Calculated properties

SevenNet-l3i5 (machine-learned potential) run on HfGeO₄ (P4̄m2, no. 115) finished: average volume per atom = 10.8 Å^3/atom [measured: HfGeO4 (I41/a): volume 10.34 Å³/atom (diffraction)]